Computed values

HSE06+BSE gives aluminum nitride a BSE refractive index at 589 nm of 2.226. Experimentally, it has a refractive index of 2.1 (infrared).

PET-OMAD-S (machine-learned potential) gives cesium monoantimonide in #14 a cell volume per atom of 45.3 Å3/atom. In the lab, CsSb (P212121) shows a volume of 46.16 Å³/atom (diffraction).

GGA-PBEsol gives Rb2ZnS2 in Ibam a theoretical band gap Eg of 2.56 eV.

vdW-DF3-opt1 predicts that intermetallic Hf4Ru5Ga in #123 has a formation energy per atom of -0.73 eV per atom.

MACE-MPA-0 (machine-learned potential) predicts that Cu3AsSeS3 in #39 has a compression modulus of 60 GPa.

MACE-MPA-0 (machine-learned potential) predicts that PtCoNi6 in Pmm2 has a formation energy per atom of -0.01 eV per atom.

r²SCAN+rVV10 gives Ni3Ag6In2 in C2/m a formation energy per atom of 0.11 eV per atom.

HSE gives intermetallic AgZn5 in #140 a cell volume per atom of 16.9 Å3/atom.

HSE predicts that mercury cadmium telluride (Hg3Cd2Te5) in #166 has a theoretical band gap Eg of 0.00 eV.

LAK gives Sc2S2Se in #71 (remark: doubtful: it includes the strain energy of another functional's geometry) a formation energy per atom of -2.08 eV per atom.

PET-OMat-S (machine-learned potential) gives lanthanum cobalt nitride (La3Co2N6) in #139 a formation energy per atom of -0.67 eV per atom.

PET-OMat-S (machine-learned potential) gives intermetallic YAg in #63 a formation energy per atom of -0.33 eV per atom. When YAg (Pm-3m) is measured, the formation enthalpy is -53.6 kJ/mol.

r²SCAN gives magnesium cadmium zinc telluride (MgCd2ZnTe4) in #111 an elastic constant C13 of 35.25 GPa, an elastic constant C33 of 54.47 GPa, an elastic constant C44 of 22.61 GPa, a Voigt-Reuss-Hill Poisson ratio ν_VRH of 0.328, a vL (polycrystal) of 3.501 km s⁻¹ and a polycrystalline transverse sound velocity of 1.770 km s⁻¹.

SCAN+rVV10 predicts that Al6C3N2 in #166 (under an applied pressure of 6 GPa) has a cell volume per atom of 10.8 Å3/atom. When Al6C3N2 (R-3m) at ambient pressure is measured, the volume is 11.08 Å³/atom (diffraction).

GGA-PBEsol gives calcium iron silicide (CaFeSi2) in #63 a cell parameter a of 4.166 Å, a lattice parameter b of 16.38 Å, a c of 3.900 Å, a ρ of 3.796 g/cc, a nearest-neighbor distance averaged over all atoms of 2.453 Å and a minimum first-shell distance around Fe of 2.255 Å.

DFT-LDA predicts that RuPd3Ge4 in Pm (+1% biaxial strain in the (001) plane) has a theoretical band gap Eg of 0.00 eV.